Calculated properties

Cu3Au-type VPt3 by DFT-HSE06 -> theoretical energy gap 0.00 eV
h-BN (P6_3/mmc), under +1.5% shear between [0001] and [1-100] by GFN1-xTB (tight binding) (remark: doubtful: the differences between the cells may be largely numerical noise or rounding; without LO-TO splitting) -> highest optical phonon frequency at Γ 1255 cm-1; vs lab value: unstrained BN (hexagonal, AA' stacking, P63/mmc): highest zone-centre phonon 1367 cm⁻¹ (infrared spectroscopy)